## barium scandium rhodium oxide BaScRhO6 (P312, no. 149)
BLYP results
remark: doubtful: it includes the strain energy of another functional's geometry
E_f: -1.9 eV atom⁻¹

## zirconium cobalt germanide ZrCoGe (Pnma, no. 62)
HISS results
density of electronic states g(E) within roughly 0.4 eV on either side of the Fermi level: 0.451 states/eV per atom

## intermetallic CrSn2 (I4/mcm, no. 140)
BEEF-vdW results
density of electronic states g(E) within roughly 0.4 eV on either side of the Fermi level: 0.771 states/eV per atom

## cadmium mercury telluride Cd2HgTe3 (P3m1, no. 156)
PBEsol results
K0: 42 GPa

## CrRu3 (Pmm2)
HSE03 results
density of electronic states g(E) within roughly 0.2 eV on either side of the Fermi level: 0.780 states/eV per atom
Fermi velocity averaged over the Fermi surface: 4.926 10⁵ m/s

## MoTe2 (P63mc), on the lattice of TiTe2
r²SCAN+rVV10 results
average nearest-neighbor distance: 2.773 Å
mean distance between the molybdenum site and the 6 closest atoms: 2.773 Å

## hafnium titanium oxide HfTi3O8 (C2/m, no. 12)
HSE03 results
calculated direct gap Eg,dir: 3.129 eV

## Sr2Cu2CoO2Se2 (I4/mmm, no. 139)
PBEsol results
average volume per atom: 16 Å^3/atom
lab value: volume 16.72 Å³/atom (298 K, diffraction)

## barium strontium calcium sulfide BaSr2CaS4 (Cmmm, no. 65)
TPSS results
remark: doubtful
CBM effective mass: 0.43 m₀

## intermetallic Ti2NbAl9 (C2/m, no. 12), +3% (001) biaxial strain
r2SCAN results
lattice constant a: 9.677 Å
unit cell dimension b: 3.935 Å
cell length c: 11.34 Å
theoretical density: 3.652 g cm⁻³
average nearest-neighbor distance: 2.720 Å
minimum distance from Nb to its nearest neighbors: 2.740 Å

## ilmenite-type calcium metastannate, -1.5% (0001) biaxial strain
TASK results
CBM effective mass: 0.48 m₀

## radium nitride RaN2 (C2/c, no. 15), +0.75% (010) biaxial strain
PBEsol results
density of electronic states g(E) within roughly 0.2 eV on either side of the Fermi level: 0.567 states/eV per atom
strain energy: 0.422 meV per atom
mean in-plane stress (negative in compression): 0.637 GPa

## nickel ruthenium tantalum oxide Ni2RuTaO6 (R3, no. 146)
HSE06 results
remark: doubtful
calculated Eg: 1.8 eV

## C6N6S3 (P2_1/m, no. 11)
rVV10 results
theoretical density: 1.728 g cm⁻³
average nearest-neighbor distance: 1.364 Å
lattice constant a: 7.690 Å
unit cell dimension b: 6.032 Å
cell length c: 10.46 Å
conventional unit cell angle β: 92.03 °

## Sn6NO (R-3, no. 148)
LDA results
density of electronic states g(E) within roughly 0.2 eV on either side of the Fermi level: 0.553 states/eV per atom

## magnesium cadmium zinc selenide MgCdZnSe3 (P6_3mc, no. 186), under an applied pressure of 6 GPa
r2SCAN results
absorption edge at α = 10 μm⁻¹: 3.513 eV
optical reflectivity at a wavelength of 589 nm: 20.23 %
refractive index at 589 nm: 2.631
imaginary refractive index (589 nm): 0.095
refractive index at 193 nm: 2.450
imaginary refractive index (193 nm): 1.601

## CaGe2O5 (P-1), +2% biaxial strain in the (010) plane
HSE06 results
lattice constant a: 5.563 Å
unit cell dimension b: 5.490 Å
cell length c: 7.039 Å
theoretical density: 4.681 g cm⁻³
average nearest-neighbor distance: 1.846 Å
minimum distance from Ca to its nearest neighbors: 2.301 Å
lab value: CaGe2O5 (P-1): c = 6.862 Å (powder X-ray diffraction, on the paper's own axes); unstrained CaGe2O5 (phase not stated): density 4.86 g/cm³

## InAl3P2SbAs (Cm), +1% biaxial strain in the (100) plane
PET-MAD-S 1.6+D3(BJ) (machine-learned potential) results
strain energy: 2.089 meV per atom
mean in-plane stress (negative in compression): 1.390 GPa

## intermetallic Pt2Ni3TiAl6 (Amm2, no. 38), +1.5% uniaxial deformation along [100]
LDA results
remark: doubtful: the average over energy may be far from the value at the Fermi level itself, and can even change the other way
density of electronic states g(E) within roughly 0.4 eV on either side of the Fermi level: 0.474 states/eV per atom

## Ba4SrCdN2Bi2 (Cmmm)
LAK results
remark: doubtful: it includes the strain energy of another functional's geometry
E_f: -0.8 eV atom⁻¹

## intermetallic WRhCoCu (F-43m, no. 216)
r²SCAN-L results
E_f: 0.1 eV atom⁻¹

## Fe2Ir3 (C2/m), spins parallel
WC results
magnetization M: 1.0 μB/atom

## Pd4Cd3Al (I4/mmm)
PBEsol results
lowest Γ-point phonon frequency excluding acoustic modes (imaginary reported as negative): 92.71 1/cm

## intermetallic MoRh6Sn (P4/mmm, no. 123), +2% (001) biaxial strain
PBEsol results
density of electronic states g(E) within roughly 0.2 eV on either side of the Fermi level: 0.687 states/eV per atom
strain energy: 13.78 meV per atom
mean in-plane stress (negative in compression): 7.347 GPa